Simulation summary

Mn2SeSO8 in Amm2 | DFT (r2SCAN) | hole mass (harmonic mean over directions): 1.253 m_e | largest spin moment on one atom: 4.579 μB
Au3Al in Pm-3m | DFT (PBE) | bulk modulus: 138 GPa
VNbO4 in I4_1md, spin-polarized, FM | DFT (r2SCAN) | magnetic moment: 0.3 μB/atom
HfZr3Ti2N6 in Cm, ε_biax = -1% in the (001) plane | DFT (PBEsol) | longest distance from Ti to its first shell of neighbours: 2.246 Å | strain normal to the (001) plane: 0.668 %
PbCu2S2 in I4/mmm | DFT (PBEsol) (remark: without LO-TO splitting) | highest zone-center phonon: 291 cm-1
pyrite-type HAlO2, +0.8% [001] uniaxial strain | DFT (PBEsol) | volume: 7 Å³/atom [measured: unstrained HAlO2 (Pnma): volume = 7.38 Å³/atom (diffraction)]
In2GaSb3 in P3m1 | DFT (PBEsol) | density of states within about 0.2 eV of the Fermi level: 0.042 states/eV per atom | shear modulus (Hill average): 22.74 GPa | Young's modulus (Hill average): 58.37 GPa | elastic constant C11: 78.22 GPa | elastic constant C12: 29.46 GPa | elastic constant C13: 25.73 GPa
SrPbTi2O6 in P4/mmm, ε_biax = +1.5% in the (001) plane | DFT (r2SCAN) | energy relative to the unstrained cell: 5.622 meV/atom | mean in-plane stress, positive in tension: 5.128 GPa
La2FeAlO6 in C2/m | DFT (PBE) | calculated band gap: 0.7 eV
RhCo in P4/mmm | DFT (LDA) | volume: 12 Å³/atom
SrInGe in Pnma, +3% [100] uniaxial strain | DFT (PBEsol) | lattice constant a: 7.734 Å | lattice constant b: 4.433 Å | lattice constant c: 9.325 Å | density: 5.714 g/cm³ | mean distance to the nearest neighbour: 2.957 Å | shortest distance from Sr to its first shell of neighbours: 3.263 Å
WTiMo2Te8 in Cm, ε_biax = +0.5% in the (100) plane | rev-vdW-DF2 | longest distance from W to its first shell of neighbours: 2.746 Å | strain normal to the (100) plane: -0.492 %
CoSi in Pnma | SevenNet-l3i5 (machine-learned potential) | formation energy: -0.6 eV/atom [measured: CoSi (P213): formation enthalpy = -100 kJ/mol, or -0.52 eV/atom (298 K)]
ordered W0.75Mo0.25Se2 in Pmm2, ε_biax = +2% in the (010) plane | PBE+D3(BJ) | longest distance from Mo to its first shell of neighbours: 2.546 Å | strain normal to the (010) plane: -0.758 %
ideal beta-cristobalite GeO2 | revPBE | calculated smallest direct gap: 2.622 eV [measured: GeO2 (rutile, P42/mnm): band gap = 4.68 eV (10 K, optical absorption)]
ordered HfGe0.5Si0.5O4 in I-4 | DFT (PBEsol) (remark: doubtful: it includes the strain energy of another functional's geometry) | formation energy: -3.0 eV/atom